Simulation summary

formula	space group	case	experiment	method	average volume per atom [Å3/atom]
Sc$_{3}$InB$_{4}$	No. 47	-	-	PBEsol	12.5
Sc$_{2}$O$_{2}$S (scandium oxysulfide)	No. 164	-	Sc2O2S (P63/mmc): volume = 13.43 Å³/atom (diffraction)	r2SCAN	13.5
Ti$_{2}$Pd$_{2}$Ni$_{2}$InAl	No. 115	-	-	BEEF-vdW	15.1
K$_{2}$YInO$_{4}$	No. 10	-	-	r2SCAN+D3(BJ)	15.1
MgHgTeSe	No. 25	-	-	PBEsol	30.6
B4 magnesium selenide	-	+1.5% biaxial strain in the (11-20) plane	-	PET-OMat-S (machine-learned potential)	27.4
ZrAg$_{4}$	No. 87	-	-	r2SCAN+SOC	18.0
In$_{2}$Al$_{2}$N$_{3}$As	No. 35	-	-	PBEsol	15.3
RbSbTe$_{2}$	No. 166	-	-	PBEsol	36.3
TiTaNbRu$_{3}$	No. 156	-	-	PET-MAD-S 1.6 (machine-learned potential)	15.5
Ba$_{2}$MgCd$_{3}$Ge$_{4}$	No. 21	-0.5% biaxial strain in the (001) plane	-	PBEsol	24.0
CsKLi2Sn2S4	Cm	-	-	r2SCAN	28.1
A-lanthanum oxide	-	-	La2O3 (Ia-3): volume = 18.62 Å³/atom (diffraction)	HSE06	16.3
YNbN2	P63/mmc	+3% biaxial strain in the (0001) plane	-	r2SCAN	12.7
Ti6IrBi	Pm-3	+1.5% biaxial strain in the (001) plane	-	HISS	17.0
MgCu$_{2}$SiS$_{4}$	No. 121	+0.75% biaxial strain in the (001) plane	unstrained MgCu2SiS4 (Pmn21): volume = 18.83 Å³/atom (293 K, diffraction)	r2SCAN+D3(BJ)	18.4